When Ag(IO$_3$)$_2$ in P2$_1$/c, No. 14 is calculated with HSE06+D3, the net magnetic moment μ is 0.0 Bohr magnetons per atom.
We ran PBE on EuAuSb in P6$_3$/mmc, No. 194 and found that its largest local moment is 6.86 μB, its net magnetization is 1.00 T, its spin polarization ratio at the Fermi energy (absolute value) is 88 % and its min(E$_{non}$-FM) − E$_{FM}$ is 7 meV per magnetic atom. Measurements on it find a saturation moment per atom of 2.273 μB (single crystal, in a saturating field, in the basal plane, Isothermal magnetization at 2 K).
We ran an optimally tuned hybrid with spin-orbit coupling on LuBr3 in R-3 and found that its calculated band-gap energy is 6.5 eV.
We ran r²SCAN on SnBi$_2$ in R$\bar{3}$m, No. 166 and found that its heat of formation is 0.0 eV atom⁻¹.
When PrMg$_2$Zn$_4$ in I4/mmm, No. 139 is calculated with r²SCAN, the mean atomic volume is 19 Å³ per atom.
When Ba3Ga2O5Cl2 in I4/mmm is calculated with HSE06, the calculated smallest direct gap is 3.30 eV.
When Fe$_{10}$Co$_2$P$_5$ in C2/m, No. 12 is calculated with r²SCAN, the mean atomic volume is 11 Å³ per atom.
We ran r²SCAN on CaRuSiO$_5$ in C2/c, No. 15 and found that its mean atomic volume is 12 Å³ per atom.